DFT results

According to HSE06@PBE, the (112̄0) Al₃SbAs₂ surface [P3m1] (slab thickness = 8.3 Å) has a computed lowest direct bandgap of 1.833 eV. At the GGA-PBEsol level, the (001) C54-titanium disilicide surface (slab thickness = 12.8 Å) shows a workfunction of 3.71 eV. Experimentally, TiSi2 (Fddd) has a work function of 3.95 eV. At the GGA-PBEsol level, the (100) HfCo₂Si₂ surface [I4/mmm] (slab thickness = 5.5 Å) shows a workfunction of 4.64 eV. At the GGA-PBEsol level, the (100) surface of Zn5Se3Te2 [Imm2] (4.1 Å film) shows an average nearest-neighbor distance of 2.412 Å, a geometric slab thickness excluding atomic radii of 2.803 Å and a separation of the closest pair of atoms of 2.367 Å. At the GGA-PBE level, a Co substitutional on Ir (Co_Ir) in Pd₂Ir [P3̄m1] (site fraction 1/9) shows a lattice parameter a of 2.758 Å, a unit-cell edge length c of 6.758 Å, an average of the 12 shortest interatomic distances from the doping site of 2.731 Å and an atomic volume change ΔΩ/Ω0 of -0.622 %. At the GGA-PBE level, AuYGe [P6₃mc] shows a volume per atom of 21.2 A^3/atom. In experiments on it, the volume is 20.52 Å³/atom (diffraction). According to GGA-PBEsol, the (111) surface of NaPb3 [Pm-3m] (14.0 Å film) has an E_surf of 0.39 J m⁻². According to DFT-LDA, a freestanding sheet of SnSb₂Se₂Te₂ [R3m] (1L) has an energy of cleavage of 0.32 J m⁻². According to GGA-PBE, the (11-20) surface of InBAs2 [P3m1] (3.8 Å film) has an electron affinity χ of 4.13 eV. According to GGA-PBE, a Ru substitutional on Ga (Ru_Ga) in CuAu-ordered GaInSb₂ [P4̄m2] (site fraction 1/8) (remark: doubtful: the moment doesn't fit the electron count, so bands are partly filled on this k-mesh) has a total magnetic moment per cell of 0.749 Bohr magnetons and a maximum atom-resolved spin moment of 0.353 Bohr magnetons. At the HSE06@PBE level, a thin (001)-oriented layer of cesium iodide (CsI) (thickness of about 12 Å, with substitution of the outermost Cs by K) shows a computed lowest direct bandgap of 4.502 eV. According to r²SCAN, Zr₈SiCN₆ [C2/m] (remark: doubtful: the cell and its end members may not have kept one structure) has a formation energy referenced to the P2/m phases of Zr₄CN₃ and Zr₄SiN₃ of 41.03 meV per atom. According to r²SCAN, the (010) Cd₃SSe₂ surface [Imm2] (slab thickness = 12.7 Å) has an IP of 6.08 eV. According to GGA-PBE, Li substituting for Zn in CdZnTe2 [P3m1] (1 in 9) has an energy of substitution of -0.27 eV. At the GGA-PBE level, the (101̄0) TlLiGe surface [P6₃mc] (slab thickness = 3.9 Å) (remark: doubtful: it includes the strain energy of another functional's geometry) shows an E_surf of 0.60 J m⁻². According to GGA-PBE, zinc-blende gallium antimonide has a lattice parameter a of 6.214 Å. Experiment gives GaSb (F-43m) a = 6.095 Å (diamond-like). According to GGA-PBEsol, Mn substituting for Mg (next to 2 Se and 2 Te) in Mg3SeTe2 [I-4m2] (16.7% Mn) has a computed largest gap near EF of 1.513 eV and a computed energy separation between the highest filled and lowest empty states of 1.513 eV. According to PET-MAD-S 1.6 (machine-learned potential), Al₃GaPBi₂Sb [Cm] has a polycrystalline shear modulus in the Voigt-Reuss-Hill approximation of 30.32 GPa, a Young's modulus (Voigt–Reuss–Hill average) of 76.31 GPa, a max. Γ phonon freq. (computed cell) of 373.8 cm-1, a formation energy referenced to the I4̄2m phases of Ga₄PBi₂Sb and Al₄PBi₂Sb of 2.265 meV per atom, a polycrystalline Poisson's ratio ν (Hill average) of 0.258 and a polycrystalline longitudinal sound velocity of 4.180 km/s. At the PBE+D3(BJ) level, BiSeCl [Pnma] shows a density ρ of 6.532 g cm⁻³, an average nearest-neighbor distance of 2.838 Å, a lattice parameter a of 7.059 Å, a b of 4.005 Å, a unit-cell edge length c of 11.63 Å and a mean bond length at the Se site for 3-fold coordination of 2.813 Å. At the TPSS level, an In substitutional on Si (In_Si) (site 2 of 2) in SnSi₃Ge₄ [Pmm2] (doped with 8.33% indium) shows a computed energy separation between the highest filled and lowest empty states of 0.000 eV. According to GGA-PBE, the (100) η2-CuAl surface (slab thickness = 10.8 Å) has a workfunction of 3.95 eV. According to TPSS, rutile germanium oxide (remark: doubtful: it includes the strain energy of another functional's geometry) has an E_form of -1.67 eV per atom. Experimentally, GeO2 (P42/mnm) has a formation enthalpy of -580.1 kJ/mol, or -2.004 eV/atom (298.15 K). According to GGA-PBE, the (100) VTiO₄ surface [I4̄m2] (slab thickness = 5.7 Å) has a magnetization M of 0.13 μ_B/atom. At the PET-OMat-S (machine-learned potential) level, neutral interstitial Si (Siᵢ) in BaSi₆N₈O [Imm2] (32 atoms per supercell, pure elements as reference) shows a formation energy of 4.18 eV.